Calculated properties

Q: What does PET-MAD-S 1.6 (machine-learned potential) give for orthorhombic CaS3SrZn (Cmcm, #63)?
A: The E_form is -1.94 eV/atom.

Q: What does MACE-MPA-0 (machine-learned potential) give for trigonal Co5Si (P-3m1, #164)?
A: The softest optical mode frequency at q = 0 (negative if unstable) is 64.92 cm^-1.

Task: estimate the SevenNet-0 (machine-learned potential) result for tetragonal Ni3RuY4 (I4/mmm, #139) (-0.75% biaxial strain parallel to (001)).
Answer: volume per atom 19.5 Å3/atom

Task: estimate the r2SCAN+D3(BJ) result for SnGe3P4 (Pm).
Answer: calculated band gap 0.00 eV

Task: estimate the PBEsol result for tetragonal Ga4MnMo3 (P4/mmm, #123) (remark: not the ground state).
Answer: bulk modulus 156 GPa

Q: What does M05 give for monoclinic C6H16I2N2Pd (C2/c, #15) (under 4 GPa pressure)?
A: The calculated band gap is 3.51 eV.

Q: What does r2SCAN give for tetragonal CaMgRb2Sb2 (P-4m2, #115)?
A: The CBM effective mass is 0.19 mₑ.

Task: estimate the PET-OMat-S (machine-learned potential) result for rhombohedral AlAs2In4Sb3 (R3m, #160).
Answer: bulk modulus 43 GPa

Task: estimate the LDA result for triclinic C4H6Cl10Si4 (P-1, #2).
Answer: volume per atom 16.1 Å3/atom
In experiments on it, the volume is 18.94 Å³/atom (293 K, diffraction).

Task: estimate the PBEsol+DMFT result for Heusler Fe2GaTi (+1.5% biaxial strain parallel to (001)).
Answer: largest screened d-shell local moment in the paramagnetic phase 0.640 μ_B, largest equal-time local magnetic moment of any d shell 1.868 μ_B and QP mass enhancement 1.783

Task: estimate the r2SCAN+D3(BJ) result for monoclinic S2Se2SnTi (Cm, #8) (-2.4% axial strain along [010] at fixed cross-section).
Answer: mean NN distance 2.499 Å, smallest first-neighbour distance of tin 2.548 Å and largest Sn–ligand distance in the first coordination shell 2.687 Å

Q: What does vdW-DF2 give for tetragonal CrK3O8 (I-42m, #121)?
A: The volume per atom is 15.0 Å3/atom.
Experiment gives CrK3O8 (I-42m) a volume of 14.14 Å³/atom (173 K, diffraction).

Q: What does PET-OMat-S (machine-learned potential) give for hexagonal Mg3Ni4Sr2Zn3 (P6/mmm, #191)?
A: The Debye temperature from elastic wave velocities is 311.9 K.

Q: What does vdW-DF2 give for Al2SSeTe (Cm) (on the lattice of Ga2SSeTe)?
A: The Voigt–Reuss–Hill shear modulus is 16.91 GPa, the Young's modulus E in the Hill approximation is 41.20 GPa, the Poisson's ratio (Voigt–Reuss–Hill average) is 0.218, the polycrystalline longitudinal sound velocity is 3.776 km s⁻¹ and the isotropic aggregate V_S is 2.267 km s⁻¹.

Q: What does r2SCAN give for rhombohedral Cd2Se3Te2Zn3 (R3m, #160)?
A: The calculated lowest direct bandgap is 0.383 eV.

Task: estimate the GW (G₀W₀@HSE06) result for Pb2H7NS (Cc).
Answer: calculated band gap 2.86 eV